Computed values

At the AM05 level, TiTaCo₂Si₂ (Pmn2₁, no. 31) (+0.5% uniaxial strain parallel to [001]) shows a density of states N(E) averaged over approximately E_F ± 0.4 eV of 0.640 states/eV per atom.
At the PET-OMAD-S+D3(BJ) (machine-learned potential) level, In₂TeSe (R3m, no. 160) shows a wavenumber of the lowest-lying optical phonon at the Brillouin zone centre (negative if imaginary) of 34.30 cm^-1.
According to GFN1-xTB (tight binding), wurtzite CuCl (P63mc) has a calculated band-gap energy of 1.79 eV. In the lab, CuCl (F-43m) shows a band gap of 3.4 eV (4 K).
At the GGA-PBE level, Ca₂SnTeO₆ (C2/m, no. 12) shows a m_e* of 0.45 m_0.
According to r²SCAN, Ca₂TiNbO₆ (P4/mmm, no. 123) has an enthalpy of formation of -3.24 eV/atom.
According to GGA-PBEsol, CuIn₅O₈ (F4̄3m, no. 216) (+1% uniaxial strain parallel to [001]) has a density of states N(E) averaged over approximately E_F ± 0.4 eV of 0.216 states/eV per atom.
At the HSE06+D3(BJ) level, CdHgSeTe (R3m, no. 160) (at 2 GPa) shows a calculated E_g^dir of 0.391 eV.
At the GGA-PBEsol level, InGaPSb (R3m, no. 160) (+3% uniaxial strain parallel to [112̄0]) shows a volume of 27.4 Å³/atom.